ordered Mg0.75Hg0.25S in #215, at 4 GPa / PBEsol+D3(BJ) / volume: 21.7 Å³/atom
LiAg2Al3Te6 in #157 / PBEsol / bulk modulus: 50 GPa
K4SiCN4 in C2/m / r2SCAN / mean electronic relative permittivity: 2.871 / long-wavelength refractive index (mean over directions): 1.694
SrZn2Ag3 in #191 / PBEsol / volume: 19.7 Å³/atom
ordered Sc0.6Al0.4N in #166 / r2SCAN / theoretical band gap: 0.88 eV
ScTi2N in #65 / HSE06 / density of states within about 0.2 eV of the Fermi level: 0.600 states/eV per atom / mean Fermi velocity: 3.424 10⁵ m/s / shear modulus (Hill average): 76.85 GPa / Young's modulus (Hill average): 192.9 GPa / Poisson's ratio (Hill average): 0.255 / longitudinal speed of sound in a polycrystal: 7.399 km/s
Ta4CuPtAl4 in #38 / PET-OMat-S (machine-learned potential) / lowest optical phonon at the zone centre (negative if imaginary): 76.11 cm⁻¹
cadmium thioindate (CdIn2S4) in #111 / HSE03 / volume: 26.3 Å³/atom; vs measured: CdIn2S4 (Fd-3m): volume 22.48 Å³/atom (diffraction)